DFT results

CdMgO2 (space group P4/nmm); r²SCAN; DOS within ~0.2 eV of EF: 0.090 states/eV per atom
BiGaO2Te (space group I4mm); LDA; DOS within ~0.2 eV of EF: 0.194 states/eV per atom
NiAs-type molybdenum mononitride (space group P6_3/mmc), -0.5% uniaxial deformation along [0001]; WC; DOS within ~0.2 eV of EF: 0.804 states/eV per atom; Fermi-surface average of vF: 3.637 10⁵ m/s
HfSnS2Te2 (space group P3m1); PBE+D3(BJ); DOS within ~0.2 eV of EF: 0.276 states/eV per atom
Fe3Sn (space group Pm-3m), in the unit cell of Fe3Ga; LDA (VWN); DOS within ~0.2 eV of EF: 0.931 states/eV per atom; Fermi-surface average of vF: 1.977 10⁵ m/s; spin polarisation in the vicinity of the Fermi level: -65.40 %; largest atomic spin magnetic moment: 2.046 Bohr magnetons; vs experimental value: unstrained Fe3Sn (P63/mmc): ordered moment = 2.27 μB (single crystal, for Fe, 2 K, SQUID saturation magnetisation per Fe)
MgLiBi (space group F-43m); GGA-PBE; DOS within ~0.2 eV of EF: 0.250 states/eV per atom; polycrystalline shear modulus in the Voigt-Reuss-Hill approximation: 16.69 GPa; VRH-averaged elastic modulus E: 42.85 GPa; single-crystal elastic constant C11: 46.82 GPa; single-crystal elastic constant C12: 26.09 GPa; single-crystal elastic constant C44: 22.98 GPa
NbSnSe4, nanosheet; GGA-PBEsol; DOS within ~0.2 eV of EF: 0.432 states/eV per atom
B2 TiAl (space group Pm-3m); SCAN; DOS within ~0.2 eV of EF: 0.966 states/eV per atom; Fermi-surface average of vF: 3.114 10⁵ m/s; relative energy E_rel vs. the CuPt-type polymorph: -89.58 meV/atom
MnCoNi2 (space group F-43m), in the unit cell of PdCoNi2; LDA; DOS within ~0.2 eV of EF: 1.671 states/eV per atom; Fermi-surface average of vF: 1.322 10⁵ m/s; spin polarisation in the vicinity of the Fermi level: -55.80 %; largest atomic spin magnetic moment: 3.140 Bohr magnetons
Ga4N3P (space group P3m1); GGA-PBEsol; DOS within ~0.2 eV of EF: 0.055 states/eV per atom
MgIn (space group P-6m2); LDA; DOS within ~0.2 eV of EF: 0.415 states/eV per atom
CoAgGe2 (space group Pmn2_1), at p = 3 GPa; PW91; DOS within ~0.2 eV of EF: 0.390 states/eV per atom
TaGe (space group P63/mmc); rev-vdW-DF2; DOS within ~0.2 eV of EF: 0.489 states/eV per atom
NbPtNi (space group Imm2), in the unit cell of VPtNi; GGA-PBE; DOS within ~0.2 eV of EF: 0.594 states/eV per atom; Fermi-surface average of vF: 5.193 10⁵ m/s
AuAg7InGa (space group Pm); GGA-PBEsol; DOS within ~0.2 eV of EF: 0.272 states/eV per atom
PdPtNi2Si4 (space group Pm), uniaxial ε_[010] = +4.5%, ε⊥ = 0; SCAN; DOS within ~0.2 eV of EF: 0.257 states/eV per atom
BaMnPbBi (space group Imm2), +3.6% uniaxial deformation along [001]; GGA-PBE; DOS within ~0.2 eV of EF: 0.576 states/eV per atom; largest atomic spin magnetic moment: 3.845 Bohr magnetons; strain energy Es: 2.056 meV/atom; uniaxial stress (tension positive): 0.612 GPa
tetragonal tungsten silicide, biaxial ε∥ = -1.2%, (001) plane; LDA; DOS within ~0.2 eV of EF: 0.085 states/eV per atom; strain energy Es: 7.105 meV/atom; mean in-plane stress (negative in compression): -6.902 GPa
IrAg2CuAl2 (space group P-4m2), at p = 8 GPa; LAK; DOS within ~0.2 eV of EF: 0.294 states/eV per atom
HfTi2Ni2Si3 (space group Pm); GGA-PBEsol; DOS within ~0.2 eV of EF: 1.008 states/eV per atom
WRe (space group Pm-3m), at p = 16 GPa; GGA-PBE; DOS within ~0.2 eV of EF: 0.811 states/eV per atom; Fermi-surface average of vF: 6.446 10⁵ m/s
ZrNbCN (space group P4/mmm), biaxial ε∥ = +1%, (001) plane; r²SCAN+rVV10; DOS within ~0.2 eV of EF: 0.357 states/eV per atom; Fermi-surface average of vF: 8.025 10⁵ m/s
Zn5S4Te (space group R-3m); LDA; DOS within ~0.2 eV of EF: 0.158 states/eV per atom
LaOs2Si2 (space group I4/mmm); revTPSS; DOS within ~0.2 eV of EF: 0.516 states/eV per atom